Calculated properties

PET-OMAD-S+D3(BJ) (machine-learned potential) run on SbBr3 (R-3) finished: volume = 30.7 Å3/atom [lab value: SbBr3 (P212121): volume = 34.39 Å³/atom (diffraction)]
MACE-MPA-0 (machine-learned potential) run on orthorhombic SiO2 (Ima2), (100) biaxial strain, ε = +1.5% finished: energy difference ΔE with respect to the unstrained lattice = 0.756 meV/atom, mean biaxial stress (tension positive) = 0.450 GPa